Benchmark for Cs3NiF7 (P4/mbm)

Volume. Calculations give 19.31 Å³/atom with r2SCAN+U. Experiment gives 19.42 Å³/atom (diffraction).